Computed values

DFT-PBEsol gives Rb2BaZnF6 (space group P4/mmm) (remark: doubtful) a hole mass (harmonic mean over directions) of 0.904 m_e.

SevenNet-0 (machine-learned potential) gives KCu2Se2 (space group I4/mmm) a volume of 21.7 Å³ per atom. As measured, KCu2Se2 (Fmmm) has a volume of 21.91 Å³/atom (diffraction).

PET-OMAD-S (machine-learned potential) gives Si3Ge (space group P-4m2) a volume of 20.6 Å³ per atom.

DFT-PBE gives La2ScAlO6 (space group R-3) (+1% [1-100] uniaxial strain, lateral dimensions fixed) an energy relative to the unstrained cell of 1.067 meV/atom and a uniaxial stress, positive in tension of 2.890 GPa.

SevenNet-l3i5 (machine-learned potential) gives Ge2ZrSnO6 (space group Amm2) a volume of 14.4 Å³ per atom.

DFT-PBE gives BaNb2Ta2O11 (space group R-3m) an energy of formation of -2.81 eV per atom.

PBE+D3(BJ) predicts that ReMo3S4Se4 (space group Pm) has an energy of formation of -0.69 eV per atom.

DFT-PBE predicts that WMoS2Se2 (space group P3m1) (at a pressure of 0.5 GPa) has a mean electron mass of 0.53 electron masses.

SevenNet-0 (machine-learned potential) predicts that FeCoF4 (space group Cmmm) (uniaxially strained by -1.6% along [010]) (remark: without LO-TO splitting) has a top optical phonon of 458 cm⁻¹.

DFT-PBE predicts that Ti2Nb3N5 (space group R-3m) (at a pressure of 20 GPa) has a calculated band gap of 0.00 eV.

MACE-MPA-0 (machine-learned potential) predicts that ReTcB4 (space group C2/m) ((001)-plane biaxial strain: +0.75%) has a volume of 9.2 Å³ per atom.

DFT-PBE gives ordered PbS0.8Se0.2 (space group R-3m) (uniaxially strained by +0.8% along [1-100]) a lattice constant c of 52.23 Å, a density of 7.439 g/cm³, a mean distance to the nearest neighbour of 3.016 Å, a shortest distance from Se to its first shell of neighbours of 3.089 Å, a longest distance from Se to its first shell of neighbours of 3.091 Å and a mean transverse strain of -0.242 %.

DFT-PBEsol gives HfNbCrN3 (space group P3m1) (+2% uniaxial strain along [0001], other dimensions held) a density of states within about 0.2 eV of the Fermi level of 0.351 states/eV per atom, a spin polarisation near the Fermi level of -5.43 %, a largest spin moment on one atom of 1.991 μB, an energy relative to the unstrained cell of 4.772 meV/atom and a uniaxial stress, positive in tension of 7.932 GPa.

mBJ predicts that HfGeSi2O8 (space group Pmmm) has a mean electron mass of 0.63 electron masses.

DFT-r2SCAN predicts that ordered GaP0.25As0.75 (space group Amm2) (+3% biaxial strain in (001), no Poisson relaxation) has a mean electron mass of 0.05 electron masses. When GaP0.25As0.75 (alloy, F-43m) is measured, the electron mass is 0.15 m_e (5.7e+18 carriers per cm³, 300 K, n-type, reflectivity and Faraday rotation).

DFT-PBEsol gives TiTa6 (space group R-3) (+0.75% biaxial strain in the (0001) plane) a lattice constant a of 12.35 Å, a lattice constant c of 2.797 Å, a density of 15.28 g/cm³, a mean distance to the nearest neighbour of 2.797 Å, a shortest distance from Ta to its first shell of neighbours of 2.797 Å and a longest distance from Ta to its first shell of neighbours of 2.868 Å.

optB88-vdW predicts that NaNbN2 (space group R-3m) (uniaxially strained by +2% along [1-100]) has a volume of 12.3 Å³ per atom.

PET-OMat-S (machine-learned potential) gives HfZr2TiO8 (space group I-4) (uniaxially strained by +3% along [001]) an energy relative to the unstrained cell of 6.955 meV/atom and a uniaxial stress, positive in tension of 6.223 GPa.

DFT-PBEsol gives Ta3W3N4 (space group P4mm) (uniaxially strained by +2.25% along [001]) a volume of 11.6 Å³ per atom.

r²SCAN+rVV10 predicts that GeSnS3Se (space group P3m1) has an energy of formation of -0.38 eV per atom.

DFT-PBEsol gives Li3As (space group Fm-3m) a Poisson's ratio (Hill average) of 0.176, a longitudinal speed of sound in a polycrystal of 5.547 km/s, a transverse speed of sound in a polycrystal of 3.479 km/s and an elastic Debye temperature of 469.9 K.

DFT-PBE predicts that BaSrCrBiS6 (space group F-43m) has an energy of formation of -0.86 eV per atom.

DFT-PBE predicts that In5BN6 (space group P3m1) has a calculated band gap of 0.00 eV.

DFT (LDA) predicts that Co (space group Fm-3m) has a density of states at the Fermi level of 1.139 states/eV per atom, a mean Fermi velocity of 3.825 10⁵ m/s, a spin polarisation near the Fermi level of -74.09 %, a shear modulus (Hill average) of 128.0 GPa, a Young's modulus (Hill average) of 330.0 GPa and an elastic constant C11 of 363.5 GPa. When it is measured, the Young's modulus is 199.7 GPa (β (fcc), 298 K) and the C11 is 225 GPa (298 K). When Co (ε, hexagonal, P63/mmc) is measured, the shear modulus is 76 GPa.